Relaxed structures from a DFT study of Ca on As's site in As2Te3 (C2/m)

They can include metastable forms and reference structures, such as a clean host or a free molecule. Learned potentials proposed many of the starting structures, and made any amorphous part.

A periodic cell (As19CaTe30, charge -1), relaxed in r2SCAN+rVV10 with forces of up to 0.11 eV/Å left:
50
Lattice="-0.8559 0 9.9521 7.3066 -10.0542 0.0239 7.3066 10.0542 0.0239" pbc="T T T"
Te 5.425 -5.974 0.364
Te 5.354 -1.979 0.398
Te 12.795 0.003 0.354
Te 5.356 1.986 0.394
Te 5.425 5.982 0.363
As 10.16 -4.125 1.363
As 10.159 4.129 1.366
As 10.319 0.002 1.47
As 2.786 -1.908 1.564
As 2.787 1.913 1.56
Te 7.518 -3.918 2.681
Te 7.622 0.002 2.722
Te 7.516 3.923 2.681
Te 7.387 -7.984 2.753
Te 7.384 7.989 2.751
Te 3.562 -3.997 3.403
Te 11.095 -2.04 3.374
Te 3.55 0.002 3.368
Te 11.093 2.044 3.375
Te 3.567 4 3.4
As 8.34 -5.985 4.165
As 8.617 -1.996 4.212
As 8.615 1.998 4.212
As 8.334 5.99 4.165
Ca 0.944 0.003 4.979
As 5.35 -5.983 5.739
As 5.299 -1.987 5.716
As 12.36 0.006 5.672
As 5.301 1.995 5.716
As 5.351 5.992 5.738
Te 10.181 -4.019 6.569
Te 2.793 -2.064 6.551
Te 2.797 2.07 6.553
Te 10.18 4.024 6.572
Te 9.985 0.004 6.678
Te 6.321 -8.094 7.12
Te 6.32 8.101 7.119
Te 6.345 -3.944 7.208
Te 6.298 0.003 7.191
Te 6.345 3.949 7.208
As 3.607 -4.01 8.613
As 10.893 -2.047 8.604
As 3.538 0.001 8.645
As 10.892 2.056 8.605
As 3.61 4.017 8.612
Te 8.382 -6.025 9.562
Te 8.422 -1.992 9.642
Te 1.005 0.001 9.619
Te 8.419 1.995 9.642
Te 8.379 6.028 9.565

A periodic cell (As19CaTe30, charge +1), relaxed in r2SCAN+rVV10 with forces of up to 0.14 eV/Å left:
50
Lattice="-0.8559 0 9.9521 7.3066 -10.0542 0.0239 7.3066 10.0542 0.0239" pbc="T T T"
Te 5.605 -2.04 0.121
Te 5.461 -6.063 0.247
Te 12.645 -0.041 0.423
Te 5.303 2.014 0.505
Te 5.399 6.073 0.517
As 3.128 -2.111 1.065
As 2.592 1.94 1.419
As 10.231 4.021 1.429
As 10.102 -4.103 1.469
As 10.124 -0.08 1.49
Te 7.405 -3.95 2.572
Te 7.239 -8.024 2.695
Te 7.438 0.047 2.744
Te 7.654 4.159 2.826
Te 8.016 8.419 2.981
Te 3.932 -4.01 3.252
Te 3.127 -0.174 3.347
Te 10.829 -2.08 3.432
Te 11.016 1.983 3.413
Te 3.425 3.919 3.434
As 8.17 -6.013 4.112
As 8.35 -2.011 4.202
As 8.526 2.044 4.229
As 8.863 6.116 4.358
Ca 0.828 0.261 5.385
As 5.157 -6.067 5.507
As 5.243 -1.973 5.654
As 12.303 -0.006 5.787
As 5.501 2.083 5.766
As 5.509 6.028 5.82
Te 2.773 -2.018 6.544
Te 10.032 3.986 6.532
Te 10.319 -4.078 6.591
Te 3.002 2.163 6.63
Te 9.881 -0.082 6.689
Te 6.258 -4.04 6.999
Te 6.135 -8.013 7.124
Te 6.355 0.001 7.212
Te 6.32 8.127 7.274
Te 6.499 4.037 7.372
As 3.672 -4.19 8.376
As 3.707 0.154 8.59
As 10.85 -2.099 8.659
As 10.781 1.905 8.693
As 3.664 4.096 8.722
Te 8.39 -5.995 9.532
Te 1.11 -0.015 9.458
Te 8.455 5.948 9.531
Te 8.348 -2.063 9.656
Te 8.306 1.967 9.733

A periodic cell (As19CaTe30, charge -1), relaxed in r2SCAN+rVV10:
50
Lattice="-0.8559 0 9.9521 7.3066 -10.0542 0.0239 7.3066 10.0542 0.0239" pbc="T T T"
Te 5.383 -6.105 0.366
Te 5.382 6.107 0.371
Te 5.496 -2.142 0.464
Te 12.658 0 0.491
Te 5.496 2.143 0.465
As 10.146 -4 1.442
As 2.914 -1.986 1.443
As 10.129 -0.001 1.379
As 2.912 1.987 1.44
As 10.146 3.995 1.436
Te 7.329 0 2.557
Te 7.439 -4.09 2.693
Te 7.44 4.088 2.695
Te 7.569 -8.013 2.945
Te 7.57 8.009 2.947
Te 3.731 -4.122 3.407
Te 10.814 -1.979 3.41
Te 3.777 -0.001 3.402
Te 10.816 1.976 3.408
Te 3.726 4.12 3.402
As 8.305 -1.989 4.106
As 8.307 1.986 4.106
As 8.597 -6 4.377
As 1.324 -0.002 4.362
As 8.599 5.996 4.378
As 5.107 -2.084 5.583
As 5.118 2.084 5.594
As 5.288 -6.037 5.771
As 12.733 -0.001 5.832
As 5.3 6.038 5.78
Te 2.629 -2.126 6.505
Te 10.225 -0.002 6.541
Te 2.633 2.127 6.501
Te 10.145 -3.956 6.654
Te 10.139 3.956 6.657
Te 6.308 -0.004 6.849
Te 6.262 -3.988 7.174
Te 6.267 3.986 7.186
Te 6.355 -8.033 7.297
Te 6.358 8.033 7.303
Ca 3.668 0.002 8.45
As 3.631 -4.101 8.647
As 10.892 -1.974 8.577
As 10.896 1.972 8.574
As 3.634 4.104 8.649
Te 8.366 -2 9.56
Te 8.367 1.996 9.561
Te 8.397 -6.05 9.656
Te 8.396 6.046 9.655
Te 0.941 -0.004 9.844

A periodic cell (As19CaTe30, charge +1), relaxed in r2SCAN+rVV10:
50
Lattice="-0.8559 0 9.9521 7.3066 -10.0542 0.0239 7.3066 10.0542 0.0239" pbc="T T T"
Te 5.433 -5.927 0.367
Te 5.436 5.924 0.377
Te 12.735 0 0.561
Te 5.428 -1.459 0.701
Te 5.429 1.446 0.701
As 2.71 -1.874 1.426
As 2.707 1.876 1.415
As 10.226 -4.065 1.468
As 10.198 -0.002 1.485
As 10.221 4.063 1.456
Te 7.505 -3.947 2.689
Te 7.501 3.94 2.686
Te 7.357 -7.927 2.768
Te 7.357 7.926 2.768
Te 7.538 -0.002 2.96
Te 3.681 -4.022 3.276
Te 3.678 4.017 3.274
Te 3.304 0 3.448
Te 11.048 -2.079 3.537
Te 11.048 2.069 3.542
As 8.52 -5.988 4.235
As 0.832 -0.002 4.238
As 8.518 5.978 4.229
As 8.55 -2.071 4.312
As 8.548 2.066 4.311
As 5.191 -2.112 5.562
As 5.207 2.106 5.58
As 5.382 -6.047 5.739
As 12.745 0 5.811
As 5.399 6.037 5.753
Te 2.62 -2.195 6.307
Te 2.632 2.188 6.307
Te 10.208 -4.008 6.704
Te 10.281 -0.008 6.678
Te 10.199 3.997 6.7
Te 6.245 -0.007 6.918
Te 6.449 -7.998 7.227
Te 6.304 -3.948 7.164
Te 6.32 3.944 7.188
Te 6.459 7.997 7.23
Ca 3.433 -0.005 8.185
As 3.496 -4.163 8.451
As 3.504 4.163 8.465
As 11.015 -1.952 8.692
As 11.015 1.948 8.694
Te 8.334 -5.941 9.596
Te 8.331 5.936 9.595
Te 8.492 -1.931 9.652
Te 0.759 -0.005 9.714
Te 8.49 1.923 9.654

A periodic cell (As19CaTe30, charge +1), relaxed in r2SCAN+rVV10 with forces of up to 0.11 eV/Å left:
50
Lattice="-0.8559 0 9.9521 7.3066 -10.0542 0.0239 7.3066 10.0542 0.0239" pbc="T T T"
Te 12.658 -0.002 0.241
Te 5.356 -6.008 0.348
Te 5.355 6 0.34
Te 5.24 -1.999 0.362
Te 5.24 2.002 0.351
As 10.187 -0.01 1.224
As 2.639 -2.053 1.276
As 2.642 2.05 1.27
As 10.167 -4.035 1.545
As 10.165 4.026 1.549
Te 7.267 -8.013 2.683
Te 7.262 8.007 2.68
Te 7.481 -3.922 2.825
Te 7.484 3.909 2.833
Te 7.723 -0.006 2.964
Te 5.008 0.015 3.187
Te 3.508 -3.954 3.344
Te 3.516 3.957 3.337
Te 11.056 -2.055 3.364
Te 11.058 2.048 3.366
As 8.284 -6.069 4.155
Ca 1.767 -0.009 4.23
As 8.274 6.063 4.158
As 8.68 -2.2 4.511
As 8.687 2.183 4.519
As 12.461 0.003 5.646
As 5.199 -6.032 5.683
As 5.369 -1.934 5.688
As 5.374 1.916 5.684
As 5.198 6.023 5.681
Te 2.837 -2.005 6.421
Te 2.843 1.99 6.405
Te 9.969 -4.084 6.545
Te 10.002 0 6.566
Te 9.973 4.082 6.551
Te 6.204 -8.055 7.108
Te 6.199 8.054 7.1
Te 6.243 -4.091 7.245
Te 6.243 4.091 7.245
Te 6.344 -0.011 7.283
As 10.784 -2.064 8.492
As 3.53 -0.007 8.502
As 10.782 2.059 8.494
As 3.604 -4.051 8.64
As 3.604 4.041 8.625
Te 0.978 -0.007 9.413
Te 8.305 -6.067 9.635
Te 8.306 -2.05 9.598
Te 8.307 2.044 9.6
Te 8.307 6.06 9.636

A periodic cell (As39CaTe60, charge +1), relaxed in r2SCAN+rVV10:
100
Lattice="-14.6132 0 -0.0479 -6.4507 10.0542 -9.9761 -6.4507 -10.0542 -9.9761" pbc="T T T"
Te -14.842 0.01 -19.586
As -17.367 0.022 -18.714
Te -12.729 -2.123 -17.087
Te -19.917 -0.008 -17.062
Te -12.754 2.159 -17.079
Te -22.706 -0.009 -16.701
Te -16.459 -2.042 -16.585
Te -16.474 2.04 -16.585
As -11.641 -4.052 -15.635
As -11.654 4.086 -15.621
Ca -11.159 0.025 -15.537
As -18.808 -2.185 -15.395
As -18.832 2.196 -15.4
As -15.164 -4.013 -14.459
As -15.169 3.975 -14.489
As -15.159 -0.02 -14.432
As -22.288 -2.009 -14.344
As -22.297 2.007 -14.334
Te -17.608 -4.052 -13.413
Te -10.158 -2.013 -13.383
Te -17.589 0 -13.37
Te -10.162 2.019 -13.366
Te -17.605 4.034 -13.443
Te -10.207 -6.052 -13.297
Te -10.202 6.06 -13.294
Te -14.054 1.999 -12.958
Te -14.075 -6.025 -12.902
Te -14.053 -2.026 -12.942
Te -14.065 6.003 -12.917
Te -21.294 -4.097 -12.773
Te -21.273 -0.003 -12.806
Te -21.287 4.086 -12.77
As -9.345 -8.005 -11.419
As -16.589 -6.092 -11.399
As -16.659 -2.015 -11.43
As -9.332 -0.005 -11.416
As -16.652 1.996 -11.436
As -16.565 6.073 -11.412
As -9.344 8.002 -11.419
As -9.293 -4.084 -11.318
As -9.287 4.082 -11.308
Te -11.872 0.005 -10.381
Te -11.885 8.028 -10.352
Te -11.895 -8.018 -10.348
Te -19.153 -6.101 -10.263
Te -11.885 -4.02 -10.325
Te -19.184 -2.038 -10.343
Te -19.175 2.043 -10.347
Te -11.876 4.037 -10.317
Te -19.139 6.104 -10.262
Te -15.684 -8.008 -9.686
Te -15.654 -4.004 -9.699
Te -8.378 -1.997 -9.659
Te -15.693 0.001 -9.74
Te -8.375 2 -9.658
Te -15.642 4.006 -9.706
Te -15.664 7.994 -9.716
Te -8.386 -6.01 -9.626
Te -8.385 6.019 -9.623
As -18.239 -7.971 -8.587
As -18.166 -3.985 -8.568
As -10.932 -1.989 -8.622
As -18.227 0.019 -8.622
As -10.93 2.014 -8.62
As -18.151 4.023 -8.57
As -18.222 8 -8.61
As -10.954 -5.984 -8.548
As -10.948 6.017 -8.549
Te -13.542 -1.971 -7.171
Te -13.544 1.99 -7.171
Te -13.518 -5.979 -7.057
Te -6.201 -3.946 -7.123
Te -6.209 0.015 -7.136
Te -6.198 3.971 -7.137
Te -13.513 5.993 -7.056
Te -10.016 -3.983 -6.672
Te -17.298 -1.986 -6.687
Te -10.011 0 -6.659
Te -17.294 1.986 -6.684
Te -10.016 3.985 -6.668
Te -17.319 -6.002 -6.642
Te -17.303 5.999 -6.642
As -12.456 0.011 -5.664
As -12.448 -3.937 -5.63
As -5.134 -1.968 -5.622
As -5.135 2.005 -5.626
As -12.452 3.958 -5.631
As -15.912 -4.016 -4.355
As -8.67 -2.006 -4.414
As -15.923 -0.005 -4.378
As -8.684 1.989 -4.411
As -15.92 4.01 -4.362
Te -11.095 -1.998 -3.368
Te -11.104 1.996 -3.36
Te -3.76 0.002 -3.347
Te -7.582 -0.005 -2.91
Te -14.865 -1.996 -2.85
Te -14.881 1.991 -2.844
As -10.202 -0.007 -1.448
Te -12.728 -0.006 -0.329

A periodic cell (As39CaTe60, charge -1), relaxed in r2SCAN+rVV10:
100
Lattice="-14.6132 0 -0.0479 -6.4507 10.0542 -9.9761 -6.4507 -10.0542 -9.9761" pbc="T T T"
Te -14.814 0.001 -19.609
As -17.376 0.002 -18.525
Te -12.772 -2.151 -17.139
Te -19.953 0.002 -17.096
Te -12.767 2.158 -17.138
Te -16.436 -2.029 -16.604
Te -23.881 -0.003 -16.608
Te -16.434 2.027 -16.606
As -11.711 -4.058 -15.629
As -18.885 -2.009 -15.572
As -18.883 2.021 -15.57
As -11.7 4.059 -15.626
Ca -12.02 0.002 -14.986
As -15.302 -0.007 -14.472
As -15.127 -4.051 -14.409
As -22.454 -2.014 -14.428
As -22.45 2.008 -14.425
As -15.136 4.046 -14.42
Te -17.568 -4.033 -13.383
Te -17.686 -0.004 -13.362
Te -17.578 4.031 -13.393
Te -10.26 -6.044 -13.311
Te -10.263 -2.044 -13.325
Te -10.261 2.042 -13.325
Te -10.26 6.046 -13.31
Te -14.045 -6.047 -12.868
Te -21.354 -4.006 -12.895
Te -14.06 -1.983 -12.942
Te -21.375 -0.006 -12.918
Te -14.061 1.983 -12.949
Te -21.353 4.002 -12.895
Te -14.052 6.044 -12.876
As -9.343 -8.059 -11.371
As -16.696 -6.092 -11.388
As -9.334 -4.086 -11.359
As -16.703 -2.041 -11.404
As -9.364 -0.003 -11.404
As -16.701 2.027 -11.404
As -9.331 4.081 -11.357
As -16.703 6.086 -11.394
As -9.347 8.054 -11.374
Te -19.223 6.02 -10.359
Te -11.887 -8.054 -10.299
Te -19.216 -6.024 -10.349
Te -11.897 -4.026 -10.321
Te -19.193 -2.006 -10.328
Te -11.9 0 -10.328
Te -19.193 1.992 -10.33
Te -11.897 4.023 -10.324
Te -11.89 8.052 -10.302
Te -8.383 -6.004 -9.651
Te -15.712 -4.032 -9.688
Te -8.393 -1.996 -9.661
Te -15.694 0.005 -9.691
Te -8.393 1.999 -9.661
Te -15.718 4.034 -9.693
Te -8.383 6.007 -9.651
Te -15.727 -8.037 -9.637
Te -15.732 8.035 -9.639
As -10.941 -6.007 -8.585
As -18.252 -4.07 -8.627
As -10.925 -1.998 -8.584
As -18.193 0 -8.57
As -10.926 2.007 -8.58
As -18.261 4.074 -8.633
As -10.946 6.011 -8.588
As -18.302 -8.123 -8.442
As -18.303 8.126 -8.44
Te -13.526 -6.02 -7.115
Te -6.238 -3.945 -7.128
Te -13.545 -2.006 -7.129
Te -6.224 0 -7.105
Te -13.548 2.021 -7.133
Te -6.245 3.944 -7.13
Te -13.529 6.026 -7.116
Te -17.375 6.029 -6.65
Te -17.365 -6.03 -6.65
Te -10.008 -4 -6.637
Te -17.3 -2.009 -6.633
Te -10.028 0.004 -6.641
Te -17.306 2.015 -6.639
Te -10.012 4.007 -6.636
As -12.441 -4.003 -5.59
As -5.144 -1.994 -5.591
As -12.473 0.008 -5.627
As -5.148 1.997 -5.594
As -12.447 4.013 -5.595
As -15.987 -4.018 -4.411
As -8.694 -1.996 -4.365
As -16 -0.003 -4.439
As -8.687 1.992 -4.362
As -15.986 4.012 -4.41
Te -11.155 -1.998 -3.372
Te -11.146 2.003 -3.368
Te -3.808 0.001 -3.319
Te -14.897 -2.013 -2.915
Te -7.603 -0.003 -2.853
Te -14.895 2.011 -2.915
As -10.246 0 -1.32
Te -12.789 0.002 -0.292

A periodic cell (As39CaTe60, charge +1), relaxed in r2SCAN+rVV10:
100
Lattice="-14.6132 0 -0.0479 -6.4507 10.0542 -9.9761 -6.4507 -10.0542 -9.9761" pbc="T T T"
Te -14.881 0.003 -19.577
As -17.407 0.008 -18.75
Te -12.642 -2.085 -17.1
Te -20.053 0.004 -17.093
Te -12.644 2.088 -17.098
Te -16.513 -2.017 -16.603
Te -22.813 0.006 -16.578
Te -16.507 2.028 -16.597
As -11.619 -4.038 -15.632
As -11.612 4.04 -15.634
As -18.89 -2.18 -15.442
As -18.885 2.194 -15.437
Ca -12.097 -0.002 -14.821
As -15.185 -4.003 -14.538
As -15.333 0.01 -14.491
As -15.184 4.011 -14.533
As -22.279 -1.978 -14.392
As -22.278 1.979 -14.391
Te -17.615 -4.036 -13.45
Te -10.123 -2.009 -13.385
Te -10.121 2.016 -13.389
Te -17.616 4.039 -13.449
Te -10.174 -6.034 -13.313
Te -17.705 0.004 -13.341
Te -10.174 6.038 -13.314
Te -14.056 -5.992 -12.957
Te -14.08 -1.997 -13.004
Te -14.077 2.003 -13.001
Te -14.058 5.998 -12.951
Te -21.262 -4.081 -12.756
Te -21.261 -0.001 -12.818
Te -21.26 4.088 -12.749
As -9.341 -7.995 -11.43
As -16.56 -6.084 -11.432
As -16.701 -2.006 -11.42
As -9.304 0.001 -11.415
As -16.706 2.005 -11.415
As -16.565 6.086 -11.419
As -9.346 7.996 -11.43
As -9.251 -4.068 -11.319
As -9.251 4.065 -11.318
Te -11.891 -8.002 -10.403
Te -11.859 0 -10.398
Te -11.894 8.012 -10.403
Te -19.126 -6.099 -10.266
Te -11.859 -4.004 -10.348
Te -19.167 -2.044 -10.311
Te -19.175 2.046 -10.309
Te -11.86 4.004 -10.348
Te -19.128 6.113 -10.26
Te -15.63 -8.003 -9.735
Te -15.638 -4.011 -9.721
Te -15.685 0.001 -9.744
Te -15.642 4.012 -9.715
Te -15.632 8.007 -9.723
Te -8.381 -6.028 -9.617
Te -8.349 -1.995 -9.644
Te -8.352 2.004 -9.643
Te -8.386 6.031 -9.619
As -18.232 -8 -8.59
As -10.95 -5.979 -8.582
As -18.135 -4.031 -8.561
As -10.909 -1.992 -8.623
As -18.185 -0.001 -8.561
As -10.915 1.998 -8.624
As -18.141 4.033 -8.559
As -10.954 5.99 -8.58
As -18.23 8.004 -8.576
Te -13.508 -1.971 -7.166
Te -13.514 1.976 -7.155
Te -13.528 -5.96 -7.077
Te -6.165 -3.972 -7.121
Te -6.163 0 -7.096
Te -6.169 3.979 -7.124
Te -13.531 5.97 -7.078
Te -9.995 -3.994 -6.681
Te -17.247 -1.999 -6.676
Te -9.972 0.001 -6.667
Te -17.251 2.006 -6.675
Te -10.002 4 -6.684
Te -17.271 -6.02 -6.638
Te -17.277 6.025 -6.637
As -12.427 -3.943 -5.615
As -5.078 -2.001 -5.59
As -12.414 0.002 -5.638
As -5.083 2.004 -5.593
As -12.431 3.951 -5.611
As -8.659 -1.995 -4.434
As -15.892 -0.003 -4.379
As -8.658 1.994 -4.441
As -15.864 -4.033 -4.344
As -15.863 4.028 -4.341
Te -11.092 -1.997 -3.391
Te -3.743 0.007 -3.375
Te -11.089 1.997 -3.396
Te -7.55 0.004 -2.934
Te -14.85 -1.993 -2.837
Te -14.849 1.989 -2.838
As -10.168 -0.003 -1.427
Te -12.706 0.002 -0.331

A periodic cell (As39CaTe60, charge +1), relaxed in r2SCAN+rVV10:
100
Lattice="-14.6132 0 -0.0479 -6.4507 10.0542 -9.9761 -6.4507 -10.0542 -9.9761" pbc="T T T"
Te -14.768 0.046 -19.658
As -17.312 0.011 -18.628
Te -19.967 -0.028 -17.163
Te -12.779 2.167 -17.067
Te -12.192 -1.682 -16.992
Te -16.377 -1.98 -16.641
Te -24.334 -0.241 -16.649
Te -16.437 2.005 -16.628
As -18.91 1.998 -15.674
As -11.334 -3.971 -15.576
As -18.836 -1.99 -15.64
As -11.65 4.084 -15.643
Ca -12.124 0.216 -14.567
As -15.295 -0.006 -14.452
As -15.103 3.997 -14.543
As -15.031 -4.05 -14.392
As -22.361 -1.99 -14.384
As -22.334 1.968 -14.371
Te -10.195 -5.993 -13.381
Te -17.474 -4.039 -13.375
Te -17.506 3.993 -13.45
Te -10.171 -1.986 -13.266
Te -17.653 -0.02 -13.346
Te -10.159 6.037 -13.308
Te -10.099 2.122 -13.217
Te -21.247 3.991 -12.988
Te -13.994 6.005 -13.028
Te -13.961 -6.036 -12.87
Te -21.277 -3.984 -12.932
Te -14.02 -1.982 -12.907
Te -14.082 2.036 -12.903
Te -21.264 -0.012 -12.839
As -16.533 5.929 -11.618
As -9.27 -8.034 -11.417
As -16.612 -6.074 -11.389
As -9.255 -4.045 -11.351
As -16.647 -2.056 -11.394
As -16.659 1.954 -11.4
As -9.237 8.046 -11.447
As -9.24 0.024 -11.322
As -9.187 4.09 -11.31
Te -19.093 5.919 -10.524
Te -11.834 -8.043 -10.362
Te -19.16 -6.025 -10.377
Te -11.783 8.043 -10.359
Te -11.821 -4 -10.339
Te -19.138 -2.027 -10.308
Te -11.809 0.038 -10.315
Te -19.151 2.006 -10.295
Te -11.763 4.066 -10.331
Te -15.504 8.001 -9.896
Te -15.598 3.997 -9.787
Te -8.311 -6.019 -9.683
Te -15.633 -4.037 -9.69
Te -15.632 0 -9.704
Te -15.726 -8.1 -9.65
Te -8.302 -2.009 -9.644
Te -8.27 2.037 -9.603
Te -8.225 6.133 -9.633
As -17.997 7.904 -8.948
As -18.405 -8.142 -8.595
As -10.894 -6.01 -8.639
As -18.168 -4.072 -8.595
As -10.866 -1.976 -8.586
As -18.165 -0.003 -8.581
As -10.842 2.062 -8.578
As -18.125 4.039 -8.648
As -10.806 6.074 -8.61
Te -13.478 -6.019 -7.182
Te -13.438 2.053 -7.175
Te -13.404 6.056 -7.202
Te -6.155 -3.926 -7.142
Te -13.443 -1.991 -7.147
Te -6.126 0.047 -7.089
Te -6.078 4.122 -7.099
Te -17.12 6.037 -6.752
Te -17.336 -6.119 -6.692
Te -9.938 -4.023 -6.683
Te -17.228 -2.019 -6.673
Te -9.943 0.021 -6.671
Te -17.211 2.035 -6.694
Te -9.921 4.044 -6.662
As -12.366 4.059 -5.659
As -12.36 -4.011 -5.628
As -5.06 -1.966 -5.605
As -12.375 0.024 -5.642
As -5.023 2.081 -5.596
As -15.948 -4.037 -4.506
As -8.614 -1.996 -4.512
As -15.913 0.014 -4.478
As -15.918 4.041 -4.47
As -8.589 2.037 -4.424
Te -11.051 -2.02 -3.486
Te -3.728 0.019 -3.388
Te -11.036 2.025 -3.404
Te -14.822 -2.023 -3.009
Te -7.525 -0.001 -2.959
Te -14.837 2.038 -2.95
As -10.099 0.032 -1.511
Te -12.687 -0.071 -0.492

A periodic cell (As19CaTe30, charge +1), relaxed in r2SCAN+rVV10:
50
Lattice="-0.8559 0 9.9521 7.3066 -10.0542 0.0239 7.3066 10.0542 0.0239" pbc="T T T"
Te 12.661 -0.012 0.321
Te 5.435 6.005 0.31
Te 5.358 2.004 0.387
Te 5.326 -2.044 0.451
Te 5.603 -6.225 0.56
As 10.206 -4.06 1.428
As 10.176 4.087 1.427
As 10.148 0.057 1.481
As 2.78 2.021 1.499
As 2.763 -1.901 1.6
Te 7.299 -7.559 2.523
Te 7.506 3.963 2.57
Te 7.341 8.019 2.675
Te 7.562 -0.004 2.756
Te 7.635 -3.922 2.9
Te 3.792 3.979 3.343
Te 3.486 -4.046 3.407
Te 11.126 -1.971 3.371
Te 10.921 2.037 3.361
Te 3.502 -0.053 3.473
As 8.247 6.005 4.135
As 8.472 2.06 4.237
As 8.652 -1.924 4.314
As 8.705 -5.79 4.43
Ca 0.779 0.04 4.909
As 5.156 5.971 5.593
As 5.28 -6.03 5.69
As 5.455 -2.005 5.703
As 12.289 -0.088 5.652
As 5.26 1.944 5.688
Te 9.932 -4.042 6.497
Te 10.097 4 6.519
Te 2.945 -2.132 6.583
Te 2.768 1.944 6.632
Te 9.878 0.011 6.674
Te 6.202 8.015 7.023
Te 6.255 -8.124 7.074
Te 6.272 3.994 7.068
Te 6.388 -4.052 7.18
Te 6.346 0.002 7.216
As 10.742 1.945 8.505
As 3.543 -3.884 8.626
As 3.627 3.997 8.576
As 10.856 -1.983 8.721
As 3.583 -0.002 8.707
Te 8.457 -6.064 9.642
Te 1.042 -0.013 9.636
Te 8.302 1.977 9.615
Te 8.361 6.035 9.566
Te 8.342 -2.07 9.698

A periodic cell (As19CaTe30, charge +1), relaxed in r2SCAN+rVV10 with forces of up to 0.13 eV/Å left:
50
Lattice="-0.8559 0 9.9521 7.3066 -10.0542 0.0239 7.3066 10.0542 0.0239" pbc="T T T"
Te 5.507 6.045 0.348
Te 5.45 -2.069 0.434
Te 12.704 0.017 0.353
Te 5.415 2.026 0.434
Te 5.687 -6.266 0.668
As 2.849 2.148 1.411
As 10.26 4.05 1.447
As 10.283 -3.982 1.493
As 2.857 -2.093 1.486
As 10.173 0.09 1.464
Te 7.533 3.98 2.591
Te 7.409 -7.653 2.684
Te 7.445 8 2.746
Te 7.579 -0.022 2.765
Te 7.665 -3.887 2.903
Te 3.564 -4.105 3.401
Te 11.167 -1.966 3.417
Te 10.893 2.041 3.417
Te 3.817 3.998 3.431
Te 3.725 -0.182 3.75
As 8.428 2.049 4.23
As 8.336 5.977 4.183
As 8.701 -1.911 4.342
As 8.656 -5.848 4.379
Ca 0.883 -0.064 5.066
As 5.176 -1.678 5.408
As 5.106 6.023 5.608
As 12.331 -0.073 5.687
As 5.122 2.052 5.671
As 5.405 -6.044 5.782
Te 9.942 -4.065 6.612
Te 10.165 4.007 6.57
Te 2.916 -2.185 6.686
Te 9.922 0.014 6.743
Te 2.69 1.991 6.723
Te 6.277 -8.206 7.149
Te 6.283 0.073 7.075
Te 6.21 4.058 7.111
Te 6.208 8.033 7.06
Te 6.386 -4.158 7.278
As 10.792 1.955 8.514
As 3.799 -3.953 8.557
As 3.673 4.092 8.576
As 10.897 -1.966 8.737
As 3.664 0.032 8.747
Te 8.341 1.982 9.614
Te 8.485 6.063 9.617
Te 8.444 -6.024 9.714
Te 8.378 -2.07 9.734
Te 1.13 -0.006 9.7

A periodic cell (As19CaTe30, charge +1), relaxed in HSE06:
50
Lattice="-0.8559 0 9.9521 7.3066 -10.0542 0.0239 7.3066 10.0542 0.0239" pbc="T T T"
Te 12.644 -0.004 0.234
Te 5.337 -6.01 0.33
Te 5.23 -2.004 0.329
Te 5.234 2.011 0.319
Te 5.334 6.004 0.32
As 10.184 -0.007 1.186
As 2.66 -2.047 1.27
As 2.667 2.041 1.263
As 10.184 -4.036 1.554
As 10.184 4.025 1.56
Te 7.298 -7.99 2.699
Te 7.29 7.98 2.695
Te 7.514 -3.925 2.831
Te 7.513 3.912 2.833
Te 7.725 -0.003 3.006
Te 5.018 0.012 3.166
Te 3.501 -3.953 3.329
Te 11.05 -2.067 3.349
Te 3.51 3.949 3.321
Te 11.053 2.06 3.354
As 8.308 -6.068 4.149
Ca 1.771 -0.01 4.242
As 8.298 6.058 4.151
As 8.691 -2.211 4.507
As 8.695 2.198 4.51
As 5.181 -6.025 5.684
As 5.35 -1.955 5.713
As 12.434 0 5.677
As 5.354 1.936 5.706
As 5.181 6.019 5.681
Te 2.838 -2.005 6.423
Te 2.843 1.996 6.41
Te 9.988 -4.072 6.551
Te 10.005 0.001 6.583
Te 9.99 4.068 6.557
Te 6.171 -8.047 7.108
Te 6.169 8.044 7.104
Te 6.212 -4.086 7.235
Te 6.21 4.083 7.233
Te 6.314 -0.009 7.274
As 10.783 -2.07 8.504
As 3.502 -0.006 8.496
As 10.782 2.063 8.506
As 3.585 -4.048 8.636
As 3.587 4.04 8.622
Te 0.984 -0.004 9.429
Te 8.331 -6.084 9.649
Te 8.327 -2.047 9.601
Te 8.328 2.044 9.605
Te 8.331 6.075 9.654

A periodic cell (As19CaTe30, charge -1), relaxed in HSE06:
50
Lattice="-0.8559 0 9.9521 7.3066 -10.0542 0.0239 7.3066 10.0542 0.0239" pbc="T T T"
Te 5.405 -5.971 0.327
Te 12.78 0.001 0.33
Te 5.406 5.98 0.326
Te 5.317 -1.997 0.39
Te 5.317 2.004 0.388
As 10.164 -4.12 1.342
As 10.162 4.123 1.346
As 10.343 0.002 1.475
As 2.782 -1.899 1.587
As 2.782 1.905 1.583
Te 7.555 -3.909 2.687
Te 7.656 0.001 2.719
Te 7.553 3.914 2.687
Te 7.415 -7.947 2.761
Te 7.413 7.953 2.761
Te 3.597 0.004 3.337
Te 3.569 -4.003 3.375
Te 11.093 -2.028 3.366
Te 11.091 2.031 3.368
Te 3.574 4.007 3.372
As 8.385 -5.967 4.164
As 8.636 -1.987 4.205
As 8.634 1.99 4.205
As 8.379 5.971 4.165
Ca 0.958 0.004 4.943
As 5.332 -5.996 5.733
As 12.333 0.006 5.662
As 5.333 6.005 5.733
As 5.262 -2.001 5.76
As 5.262 2.005 5.757
Te 10.188 -4.017 6.569
Te 2.78 -2.052 6.576
Te 2.781 2.06 6.578
Te 10.187 4.021 6.571
Te 9.976 0.004 6.686
Te 6.298 -8.104 7.079
Te 6.297 8.113 7.077
Te 6.315 -3.966 7.22
Te 6.269 0.003 7.219
Te 6.315 3.97 7.219
As 3.592 -4.007 8.625
As 10.886 -2.041 8.595
As 10.885 2.049 8.597
As 3.594 4.014 8.625
As 3.527 0.001 8.693
Te 8.399 -6.001 9.579
Te 8.442 1.984 9.649
Te 8.397 6.003 9.582
Te 8.443 -1.981 9.65
Te 1.019 0 9.655
